Calculated properties

[GFN1-xTB (tight binding)] ordered Si0.5Ge0.5 (No. 164), -2.4% biaxial strain parallel to (0001) (remark: without LO-TO splitting): top zone-centre optical mode = 463 1/cm; vs experiment: Si0.5Ge0.5 (diamond-type random alloy, Fd-3m): highest zone-centre phonon = 490 cm⁻¹ (film, 300 K, Raman scattering)
[LDA] ordered InP0.5As0.5 (No. 115) (remark: without LO-TO splitting): top zone-centre optical mode = 306 1/cm
[CHGNet 0.3.0 (machine-learned potential)] InTaO4 (No. 13), same cell size and shape as GdTaO4 (remark: without LO-TO splitting): top zone-centre optical mode = 702 1/cm; vs experiment: unstrained InTaO4 (P2/c): highest zone-centre phonon = 829 cm⁻¹ (powder, Raman scattering)
[PET-MAD-S 1.6 (machine-learned potential)] ordered Sn0.25Ge0.75Se2 (No. 81) (remark: without LO-TO splitting): top zone-centre optical mode = 298 1/cm
[PET-MAD-S 1.6 (machine-learned potential)] Mg2AgCd (No. 225), at 8 GPa (remark: without LO-TO splitting): top zone-centre optical mode = 273 1/cm
[LDA] KNbO3 (No. 221) (remark: without LO-TO splitting): top zone-centre optical mode = 528 1/cm; vs experiment: highest zone-centre phonon = 826 cm⁻¹ (cubic, 710 K, LO3 mode, IR reflectance)
[GFN1-xTB (tight binding)] SnSi3CGe3 (No. 25) (remark: without LO-TO splitting): top zone-centre optical mode = 736 1/cm
[AM05] ordered Cd0.5Zn0.5O (No. 156), at 5 GPa (remark: without LO-TO splitting): top zone-centre optical mode = 578 1/cm
[GGA-PBEsol] NaTi2CP (No. 99) (remark: without LO-TO splitting): top zone-centre optical mode = 602 1/cm
[PET-MAD-S 1.6 (machine-learned potential)] WTiO4 (No. 65) (remark: without LO-TO splitting): top zone-centre optical mode = 694 1/cm
[PET-MAD-S 1.6 (machine-learned potential)] Ba2SnGeF12 (C2/m) (remark: without LO-TO splitting): top zone-centre optical mode = 636 1/cm
[GGA-PBEsol] Ti2CN (P4/mmm) (remark: without LO-TO splitting): top zone-centre optical mode = 609 1/cm